DFT results

| crystal | space group | system | functional | volume [Å³ per atom] | observed |
|---|---|---|---|---|---|
| tetragonal rutile tin dioxide | - | - | DFT (PBEsol) | 12 | volume = 11.92 Å³/atom (diffraction) |
| NbIrCo2 | P4/mmm, tetragonal | - | DFT (r2SCAN) | 13 | - |
| tin disulfide | P42/mnm, tetragonal | - | DFT (PBEsol) | 23 | - |
| Ca3BiTaO7 | I4mm, tetragonal | at a pressure of 1 GPa | PBE+D3(BJ) | 16 | - |
| InGaSSe | P3m1, trigonal | biaxially strained by +1.5% in the (0001) plane | PBE+D3(BJ) | 26 | - |
| CoFePt2Ni4 | Pmmm, orthorhombic | biaxially strained by -0.8% in the (001) plane | MACE-MPA-0 (machine-learned potential) | 12 | - |
| TaNbMo2 | P2/m, monoclinic | - | DFT (PBE) | 17 | - |
| WC-type niobium nitride | - | biaxially strained by +1% in the (0001) plane | DFT (PBE) | 11 | unstrained NbN (P-6m2): volume = 10.44 Å³/atom (diffraction) |
| CaMgNCl | I-4m2 | - | DFT (PBE) | 18 | - |
| Li2NiMn3O8 | R3m | - | MACE-MPA-0 (machine-learned potential) | 10 | - |
| W2TeO9 | P4/mmm, tetragonal | biaxially strained by +2% in the (001) plane | DFT (r2SCAN) | 14 | - |
| WZ indium phosphide | - | ε_[0001] = +1%, uniaxial | PET-MAD-S 1.6 (machine-learned potential) | 26 | unstrained InP (F-43m): volume = 25.27 Å³/atom (diffraction) |
| WMoO6 | P4/mmm | at 2.5 GPa | PET-OMat-S (machine-learned potential) | 14 | - |
| Zn2HfSnO6 | R3, rhombohedral | - | DFT (PBE) | 12 | - |
| ZrHfSi2 | P21/m | - | PET-OMat-S (machine-learned potential) | 17 | - |
| MnFeSe2 | P-4m2, tetragonal | biaxially strained by -1.2% in the (001) plane | rev-vdW-DF2 | 18 | - |